{"compound": "SiI4", "space_group": "Pa-3", "method": "r2SCAN-L", "formation energy from the elements [eV atom⁻¹]": -0.40, "expt.": "formation enthalpy = -189.5 kJ/mol, or -0.3928 eV/atom (298 K)"}
{"compound": "B3 beryllium telluride", "method": "optB88-vdW", "formation energy from the elements [eV atom⁻¹]": -0.42}
{"compound": "CaMg2", "space_group": "P63/mmc", "method": "B3LYP", "formation energy from the elements [eV atom⁻¹]": -0.14, "expt.": "formation enthalpy = -39.4 kJ/mol (by acid solution calorimetry)"}
{"compound": "Ag6Mo10O33", "space_group": "P-1", "method": "r2SCAN+D3", "formation energy from the elements [eV atom⁻¹]": -1.73}
{"compound": "Fe2P", "space_group": "P-62m", "method": "LAK", "formation energy from the elements [eV atom⁻¹]": -0.12, "expt.": "formation enthalpy = -160.25 kJ/mol (298 K)"}
{"compound": "α-ThSi2-type lanthanum disilicide", "method": "RPBE", "formation energy from the elements [eV atom⁻¹]": -0.64, "expt.": "formation enthalpy = -183 kJ/mol (298 K)"}
{"compound": "La3LuSe6", "space_group": "Pnnm", "method": "AM05", "formation energy from the elements [eV atom⁻¹]": -1.97}
{"compound": "chiolite Na5Al3F14", "method": "PET-MAD (a learned potential that was trained on r2SCAN), at its own relaxed structure and not DFT's", "formation energy from the elements [eV atom⁻¹]": -3.53, "expt.": "formation enthalpy = -7580 kJ/mol, or -3.57 eV/atom (298 K, thermochemical tables)"}
{"compound": "kesterite-type CZGeS", "method": "r2SCAN+D3", "formation energy from the elements [eV atom⁻¹]": -0.56}
{"compound": "alpha-PdSn2", "method": "MACE-MPA-0 (a learned potential that was trained on PBE), at its own relaxed structure and not DFT's", "formation energy from the elements [eV atom⁻¹]": -0.40, "expt.": "formation enthalpy = -150 kJ/mol (at 300 K, by direct drop calorimetry)"}
{"compound": "Tl3AsS4 fangite", "method": "vdW-DF-cx", "formation energy from the elements [eV atom⁻¹]": -0.30}
{"compound": "Cs2Ag2TiS4", "space_group": "P42/mcm", "method": "revPBE+D3", "formation energy from the elements [eV atom⁻¹]": -0.97}
{"compound": "KEuGeS4", "space_group": "P21", "method": "DFT (PBE)", "formation energy from the elements [eV atom⁻¹]": -1.12}
{"compound": "caustic potash", "space_group": "P21/c", "method": "DFT (PBE)", "formation energy from the elements [eV atom⁻¹]": -1.33, "expt.": "KOH (P21/m): formation enthalpy = -424.7 kJ/mol (298 K)"}
{"compound": "cadmium tetraphosphide", "space_group": "P21/c", "method": "DFT (r2SCAN)", "formation energy from the elements [eV atom⁻¹]": -0.14}
{"compound": "CeRhIn5", "space_group": "P4/mmm", "method": "AM05", "formation energy from the elements [eV atom⁻¹]": -0.45}
{"compound": "K2Ce(PO4)2", "space_group": "I41/amd", "method": "optB88-vdW", "formation energy from the elements [eV atom⁻¹]": -2.74}
{"compound": "Cs2Cd3Te4", "space_group": "Ibam", "method": "optB86b-vdW", "formation energy from the elements [eV atom⁻¹]": -0.72}
{"compound": "NaCl-type sodium hydride", "method": "r2SCANh", "formation energy from the elements [eV atom⁻¹]": -0.29, "expt.": "formation enthalpy = -56.28 kJ/mol (298 K)"}
{"compound": "Tl3VS4", "space_group": "I-43m", "method": "B3LYP", "formation energy from the elements [eV atom⁻¹]": -0.80}
{"compound": "zinc selenite", "space_group": "Pbca", "method": "r2SCAN+D3", "formation energy from the elements [eV atom⁻¹]": -1.21, "expt.": "ZnSeO3 (α): formation enthalpy = -636.8 kJ/mol (single crystal, 298.15 K, solution calorimetry)"}
{"compound": "CaC2-type potassium hyperoxide", "method": "DFT (r2SCAN)", "formation energy from the elements [eV atom⁻¹]": -0.93, "expt.": "formation enthalpy = -284.5 kJ/mol (tetragonal, 298 K)"}
{"compound": "KTP-type RTP", "method": "revPBE", "formation energy from the elements [eV atom⁻¹]": -2.45}
{"compound": "barium zinc oxysulfide", "space_group": "Cmcm", "method": "DFT (PBEsol)", "formation energy from the elements [eV atom⁻¹]": -1.86}